Simulation summary

## IrNaS2 in R-3m, rhombohedral
r²SCAN+D3(BJ)-ATM results
εs: 11

## Ir2GeSb in Pmc2_1, orthorhombic
TPSS results
N(E) within ~0.2 eV of EF: 0.158 states/eV per atom

## AlTaC2 in P4/mmm, tetragonal, lattice fixed to that of HfAlC2
HSE06 results
remark: without LO-TO splitting
highest-frequency Γ mode without LO–TO splitting: 567 1/cm

## In5N4P in R3m, rhombohedral, 20 GPa
PBEsol results
calculated electronic band gap: 0.0 eV

## InCuPd4 in P3m1, trigonal, lattice fixed to that of Ag4CuIn
MS1 results
calculated electronic band gap: 0.0 eV

## Al5GaP5As in Cm, monoclinic, -1% isotropic strain within the (001) plane
GFN1-xTB (tight binding) results
cell volume per atom: 21 Å³ per atom

## SnGeSe4 in C2, monoclinic, -2% [100] uniaxial strain
PBEsol+SOC results
calculated electronic band gap: 1.4 eV

## BiCu4In4Sb3 in P-43m, cubic
r2SCAN results
cell volume per atom: 23 Å³ per atom

## BiCuBaSe3 in P2_1/m, monoclinic
PBEsol results
Debye characteristic temperature from elastic data: 207.5 K

## MoSrS4 in I4_1/a, tetragonal
PBEsol results
remark: doubtful
orientationally averaged electronic relative permittivity εr,∞: 7.586
polarization-averaged long-wavelength refractive index: 2.754

## chalcopyrite zinc tin nitride
PET-MAD-S 1.6 (machine-learned potential) results
lowest zone-center optical phonon frequency (negative if imaginary): 145.9 1/cm

## Pt2IBr3 in P1, -3% biaxial strain in the (001) plane
HSE06 results
calculated electronic band gap: 2.4 eV

## Zr2HfN3 in P-6m2, hexagonal
LDA results
N(E) within ~0.4 eV of EF: 0.257 states/eV per atom

## Hf2Ti2O in P4/mmm, +2% uniaxial strain along [110], other dimensions held
PBEsol results
calculated electronic band gap: 0.0 eV

## ZrLuN2 in R-3m, rhombohedral
MS0 results
cell volume per atom: 13 Å³ per atom

## Sn3Ge2CPb2 in R3m, rhombohedral
PBEsol results
Debye characteristic temperature from elastic data: 185.0 K

## MnCu2Ba2O2Se2 in I4/mmm, tetragonal
LDA results
net magnetic moment μ: 0.5 μ_B/atom

## CuK4TlO2S in P4/mmm, tetragonal
HISS+SOC results
cell volume per atom: 27 Å³ per atom

## β-NaFeO2-type zinc germanium nitride, under biaxial strain of +2.25% in the (001) plane, other dimensions fixed
PBEsol results
remark: without LO-TO splitting
highest-frequency Γ mode without LO–TO splitting: 728 1/cm
observed: unstrained ZnGeN2 (Pna21): highest zone-centre phonon 785.9 cm⁻¹ (single crystal, polarized micro-Raman)

## BeCdO2 in I-42d, -1% uniaxial strain along [100]
PBEsol on HSE06 bands + SOC results
one-third of the trace of the electron mobility tensor at 300 K: 118.2 cm2/V·s
μn (∥ stress, 300 K): 129.7 cm2/V·s
μn (⊥ stress, avg., 300 K): 112.5 cm2/V·s

## ScFrO2 in I-42d, tetragonal
HSE06 results
Debye characteristic temperature from elastic data: 191.5 K

## Cu2ZnSiS4 in Pmn21, +1.5% biaxial strain in the (001) plane, other dimensions held
HSE06 results
calculated electronic band gap: 2.5 eV
observed: unstrained Cu2ZnSiS4 (orthorhombic, wurtzite-derived, Pmn21): band gap 3.04 eV

## SnLi2GeTe4 in Fmm2, orthorhombic
r²SCAN+D3(BJ) results
remark: doubtful: it includes the strain energy of another functional's geometry
formation energy per atom: -0.5 eV atom⁻¹

## AlB3N4 in P-4m2, tetragonal, +3% [110] uniaxial strain
GFN1-xTB (tight binding) results
elastic strain energy: 8.318 meV per atom
uniaxial normal stress (compression negative): 12.51 GPa

## AlB2N3 in I-4m2, tetragonal, +0.75% isotropic strain within the (110) plane
PBEsol results
cell volume per atom: 7 Å³ per atom

## InRb2CsBr3Cl in Pm, monoclinic, -0.8% isotropic strain within the (001) plane
PBEsol results
orientationally averaged electronic relative permittivity εr,∞: 3.103
polarization-averaged long-wavelength refractive index: 1.762

## IrLaSiP in P4/nmm, tetragonal
PBEsol results
remark: without LO-TO splitting
highest-frequency Γ mode without LO–TO splitting: 529 1/cm

## TiHfGe2 in P2/m, monoclinic
HSE06 results
formation energy per atom: -0.5 eV atom⁻¹

## post-aragonite strontium carbonate in Pmmn, orthorhombic
r2SCAN results
remark: doubtful
conduction-band effective mass: 2.56 mₑ

## CdRu2Y3 in P4/mmm, tetragonal
GAM results
cell volume per atom: 23 Å³ per atom

## ThLi2K2O4 in C2/m, monoclinic, -0.75% isotropic strain within the (001) plane
HSE06 results
calculated direct band gap: 4.635 eV

## W2VMo in Fm-3m
HSE06 results
cell volume per atom: 15 Å³ per atom